Computed values

Formula  Symmetry  System  Theory  Remark  Result  measured
Co4B6O13  I-43m  N substituting for O (4-fold site), 1 in 26  DFT-r2SCAN  not the ground state; doubtful: the run may have ended in a false, metastable or unconverged electronic or spin state  total magnetic moment per cell 25 μ_B; largest atomic spin magnetic moment 2.643 μ_B  -
tetragonal La2Rh2In  P4/mbm, no. 127  (100) surface, 7.6 Å film  DFT-HSE06  -  theoretical band gap E_g 0.00 eV  -
hexagonal Nb4NiInC2  P-6m2, no. 187  (11-20) surface, 4.7 Å film  r²SCAN+rVV10  -  theoretical band gap E_g 0.00 eV  -
tetragonal Ta4PtNi  P4/mcc, no. 124  -  EAM (force field)  -  bulk modulus B 168 GPa  -
tetragonal CoSn2  I4/mcm, no. 140  zirconium substituting for cobalt (Zr_Co), 1 in 8  DFT-PBEsol  -  density of electronic states g(E) within roughly 0.4 eV on either side of the Fermi level 0.605 states/eV per atom  -
cubic Ti6Al2C  Fm-3m, no. 225  (111) surface, 9.4 Å film  DFT (LDA)  -  workfunction 4.43 eV  -
tetragonal BaAuIn2Si  I4mm, no. 107  (100) surface, 4.6 Å film  DFT-PBEsol  -  specific surface energy 0.75 J/m2  -
monoclinic ordered Sn0.5Ge0.25Si0.25  Cm, no. 8  neutral silicon vacancy (V_Si) (site 3 of 3), 24-atom cell  optB88-vdW  -  density of electronic states g(E) within roughly 0.4 eV on either side of the Fermi level 0.206 states/eV per atom  -
orthorhombic LaRhGe2  Cmcm, no. 63  (001) surface, 4.3 Å film  DFT-r2SCAN  -  workfunction 3.97 eV  -
monoclinic Sr2PbB3P3O15  C2, no. 5  -  TM  -  electron effective mass 1.98 m_e  -
hexagonal Ti6GaSi  P-6m2, no. 187  -  LAK  -  density of electronic states g(E) within roughly 0.4 eV on either side of the Fermi level 0.788 states/eV per atom  -
monoclinic Pd8SbSe2  C2/m, no. 12  (100) surface, 7.0 Å film  DFT-HSE06  -  theoretical band gap E_g 0.00 eV  -
tetragonal NbPd  P4/mmm, no. 123  (101) surface, 11.5 Å film  DFT-PBEsol  -  density of electronic states g(E) within roughly 0.2 eV on either side of the Fermi level 1.040 states/eV per atom  -
orthorhombic AgPdPb8  C222, no. 21  -  DFT (LDA)  -  density of electronic states g(E) within roughly 0.4 eV on either side of the Fermi level 0.475 states/eV per atom  -
monoclinic Hf4RhPd3  Pm, no. 6  silver substituting for palladium (Ag_Pd) (site 2 of 3), 1 in 12  DFT-PBEsol  -  density of electronic states g(E) within roughly 0.4 eV on either side of the Fermi level 0.774 states/eV per atom  -
tetragonal Ba3SiO  I4/mcm, no. 140  -  DFT-HSE06  -  theoretical band gap E_g 0.38 eV  Ba3SiO (orthorhombic inverse perovskite, Pnma): band gap = 0.62 eV (ceramic, 300 K, diffuse reflectance)